Calculated properties

formula, space group, system, method, remark, result, experiment
half-Heusler TiFeTe, -, -, DD-r2SCANH, -, calculated band gap 1.60 eV, -
HfSn3O8, "P-4m2, No. 115", -1.5% axial strain in the [001] direction, DFT-r2SCAN, -, static dielectric constant 9.6, -
VBrCl, P3m1, -, HSE06+D3(BJ), not the ground state, elastic constant C33 33.62 GPa; elastic constant C44 9.55 GPa; largest spin moment on one atom 2.656 μB; Poisson's ratio (Hill average) 0.261, -
Mg4SeTe3, "R3m, No. 160", -, DFT-r2SCAN, -, density 3.647 g/cm³; mean distance to the nearest neighbour 2.710 Å; lattice constant a 4.478 Å; lattice constant c 43.97 Å; mean distance from the Se site to its 4 nearest neighbours 2.652 Å, -
GaPO4, "C2221, No. 20", -, DFT-PBEsol, -, lowest optical phonon at the zone centre (negative if imaginary) 57.79 cm⁻¹, -
MgCd2Zn2O5, "R3m, No. 160", -, DFT-PBEsol, doubtful: the gap is so narrow that the bands may be inverted, hole mass (harmonic mean over directions) 0.294 m_e, -
Ta2Si, "I4/mcm, No. 140", +1.2% axial strain in the [100] direction, DFT-r2SCAN, without LO-TO splitting, highest zone-center phonon 439 cm-1, -
RbSnH, "P21/m, No. 11", -, DFT-r2SCAN, -, electron effective mass 0.17 m_e, -
CdSnS2, "Amm2, No. 38", -, DFT (LDA), -, formation energy -0.45 eV/atom, -
CoSn2, "I4/mcm, No. 140", -1.2% axial strain in the [100] direction, LDA+SOC, -, calculated band gap 0.00 eV, -
SrSeO4, I41/amd, -, mBEEF, -, volume 15.9 Å³/atom, SrSeO4 (P21/c): volume 14.52 Å³/atom (diffraction)
La2Ru4ZnGe3, "P-4m2, No. 115", -, DFT-HSE06, -, formation energy -0.60 eV/atom, -
ScAgZn2, "F-43m, No. 216", -, DFT-r2SCAN, -, formation energy -0.27 eV/atom, -
BaCa, "R-3m, No. 166", -, DFT-HSE06, doubtful: it includes the strain energy of another functional's geometry, formation energy 0.06 eV/atom, -
Ac2Lu2Te5S, "Cm, No. 8", -2.4% isotropic strain within the (010) plane, DFT-r2SCAN, -, volume 31.9 Å³/atom, -
HfSnSe3Te, "P3m1, No. 156", -, optB88-vdW, -, calculated band gap 0.00 eV, -